1. tetragonal Rb2Cd2AsBi (space group P4mm, #99): LAK (remark: doubtful: it includes the strain energy of another functional's geometry) formation energy -0.44 eV per atom
2. Ti2Fe2Rh2GaAl (space group P-4m2), +6.75% shear strain between [100] and [001]: r2SCAN+rVV10 calculated band gap 0.00 eV
3. trigonal Hg3Zn3Se4Te2 (space group P3m1, #156): DFT (r2SCAN) volume 28.0 Å³ per atom
4. rhombohedral Al4C3, +2.4% shear strain between [1-100] and [11-20]: hybrid DFT (HSE06) calculated smallest direct gap 2.854 eV, hole mass (harmonic mean over directions) 0.702 m_e, energy relative to the unstrained cell 2.335 meV/atom, shear stress 2.740 GPa
5. fcc Co, -3% uniaxial strain along [001], other dimensions held: DFT (r2SCAN) calculated band gap 0.00 eV [experiment: unstrained Co (A1, Fm-3m): band gap = 0 eV (metallic, no gap)]
6. monoclinic NaMnO2 (space group P2/c, #13), -0.75% uniaxial strain along [001]: PBEsol+DMFT calculated band gap 1.92 eV
7. tetragonal AgCd2GaS4 (space group I-42m, #121): DFT (r2SCAN) hole mass (harmonic mean over directions) 0.549 m_e
8. ilmenite-type ZnSnO3: PBE0@PBE calculated band gap 4.04 eV [experiment: band gap = 3.7 eV (powder, optical absorption)]
9. IrCo5Ag2 (space group Amm2), +0.5% uniaxial strain along [001]: DFT-PBEsol volume 12.7 Å³ per atom
10. PdF2-type CoF2, spins up-up-down-down: DFT (r2SCAN) net magnetic moment 0.00 μB per atom
11. corundum-type In2O3 (space group R-3c, #167), -4.5% uniaxial strain along [1-100]: hybrid DFT (HSE06) lattice constant a 5.340 Å, lattice constant c 14.82 Å, density 7.336 g/cm³, mean distance to the nearest neighbour 2.105 Å, shortest distance from In to its first shell of neighbours 2.105 Å, longest distance from In to its first shell of neighbours 2.274 Å [experiment: unstrained In2O3 (corundum type, R-3c): density = 7.31 g/cm³ (calculated from cell); unstrained In2O3 (α, corundum, R-3c): a = 5.487, c = 14.51 Å]
12. trigonal SnGePb4 (space group P3m1, #156): DFT (LDA) formation energy 0.22 eV per atom